Computed values

Q: What does AM05 give for NbMoWTiO8 in Pm?
A: The volume is 11.1 Å³ per atom.

In experiments on AgCl (Fm-3m), the volume is 21.33 Å³/atom (diffraction).
Task: estimate the GGA-PBEsol result for rock-salt AgCl in Fm$\bar{3}$m, cubic.
Answer: volume 20.2 Å³ per atom

Q: What does GGA-PBEsol give for As$_3$Co$_2$Ni$_2$P in Pmm2, orthorhombic?
A: The volume is 13.1 Å³ per atom.

In experiments on BiSbO4 (C2/c), the volume is 12.86 Å³/atom (293 K, diffraction).
Task: estimate the vdW-DF-cx result for BiSbO4 in Cmmm.
Answer: volume 14.9 Å³ per atom

Q: What does PET-OMat-S (machine-learned potential) give for Br$_6$K$_2$ScTl in Fm$\bar{3}$m, cubic?
A: The volume is 39.5 Å³ per atom.

Q: What does r2SCAN meta-GGA give for Al$_3$N$_7$Sc$_4$ in R$\bar{3}$m, rhombohedral (R$\bar{3}$m site ordering, fraction of unlike pairs = 43%)?
A: The volume is 10.1 Å³ per atom.

Task: estimate the r2SCAN meta-GGA result for Pd5CuSn6 in P-3m1.
Answer: volume 19.8 Å³ per atom

Task: estimate the r2SCAN meta-GGA result for O$_8$SnTi$_3$ in C2/m, monoclinic.
Answer: volume 10.9 Å³ per atom

Task: estimate the GGA-PBE result for C$_5$Ta$_3$V$_2$ in C2/m, monoclinic.
Answer: volume 10.5 Å³ per atom

Q: What does DFT-LDA give for AsGaInSb in P3m1, trigonal?
A: The volume is 27.7 Å³ per atom.

Q: What does rev-vdW-DF2 give for Mo$_3$Te$_8$W in P$\bar{6}$m2, hexagonal ([0001] axis strained uniaxially by +2%)?
A: The volume is 25.8 Å³ per atom.

Q: What does GGA-PBEsol give for S$_7$SeSn$_4$ in R3m, rhombohedral (+2.4% biaxial strain parallel to (0001))?
A: The volume is 24.4 Å³ per atom.

Q: What does GGA-PBEsol give for AuSb$_2$Sn$_2$ in Aea2, orthorhombic (-2% biaxial strain parallel to (001))?
A: The volume is 25.0 Å³ per atom.

Task: estimate the GGA-PBE result for GeSn in I$\bar{4}$m2, tetragonal ([110] axis strained uniaxially by +3.6%).
Answer: volume 24.1 Å³ per atom

Experimentally, Cl6K2Sn (Fm-3m) has a volume of 27.45 Å³/atom (diffraction).
Task: estimate the MACE-MPA-0 (machine-learned potential) result for cubic Cl$_6$K$_2$Sn in Fm$\bar{3}$m, cubic.
Answer: volume 29.6 Å³ per atom

Task: estimate the PET-OMat-S (machine-learned potential) result for Ca$_6$GeO$_2$Sn in P4/mmm, tetragonal (P4/mmm site ordering, fraction of unlike pairs = 33%).
Answer: volume 22.0 Å³ per atom